Computed values

When ZrSn2S4Se2 in Cm (+2.4% uniaxial strain along [010]) is calculated with TASK, the m<sub>e</sub>* is 0.78 mₑ.
When hexagonal K<sub>3</sub>Bi in P6<sub>3</sub>/mmc (external pressure of 4 GPa) is calculated with PET-OMAD-S+D3(BJ) (machine-learned potential), the volume is 33.1 A^3/atom. Experimentally, K3Bi (P63/mmc) at ambient pressure has a volume of 45.17 Å³/atom (diffraction).
When C4H7BrAtNS2 in Cc is calculated with SCAN0, the computed min. direct gap is 4.396 eV.
We ran HSE06 hybrid DFT on BaMn<sub>2</sub>NP in Cmcm (external pressure of 10 GPa) (remark: not the ground state; doubtful: the result may owe much to the strain of another method's geometry) and found that its largest single-site spin moment (m<sub>max</sub>) is 3.073 μ_B.
When ordered Ba<sub>0.75</sub>Ca<sub>0.25</sub>S in Pmma is calculated with r2SCAN+D4 (remark: doubtful: it includes the strain energy of another functional's geometry), the ΔE relative to the P4/mmm configuration is -2.080 meV per atom.
We ran r2SCAN meta-GGA on Sn<sub>3</sub>P<sub>4</sub> in P-43m (same cell size and shape as Ge<sub>3</sub>P<sub>4</sub>) and found that its Voigt–Reuss–Hill shear modulus is 43.42 GPa, its polycrystalline Young's modulus (Hill) is 112.3 GPa, its C<sub>11</sub> is 126.7 GPa, its C<sub>12</sub> is 72.69 GPa and its C<sub>44</sub> is 59.67 GPa.
When MgMnSi in P4/nmm is calculated with DFT (PBEsol), the polycrystalline shear wave velocity is 3.798 km s⁻¹ and the Θ<sub>D</sub> (elastic) is 508.7 K.
We ran OFR2 on NbCoSi in P-62m and found that its average DOS within approximately ±0.2 eV of the Fermi level is 0.445 states/eV per atom.